AlBSb2 (space group R3m), Zn substituting for B, 1 in 7 by GGA-PBEsol => DOS within ~0.4 eV of E_F 0.141 states/eV per atom
fcc Mg, (001) slab, 15.8 Å thin film by GGA-PBE => DOS within ~0.2 eV of E_F 0.540 states/eV per atom
TeO3 (space group C2/m) by PBE+D3(BJ) => mean atomic volume 14.1 Å^3/atom [experiment: TeO3 (R-3c): volume 11.27 Å³/atom (diffraction)]
SnGeO4 (space group P21212), (010) surface, 7.7 Å film by GGA-PBE => average nearest-neighbour interatomic distance 1.872 angstrom, extent of the slab's atomic coordinates along the surface normal 7.179 angstrom, closest atom–atom distance 1.765 angstrom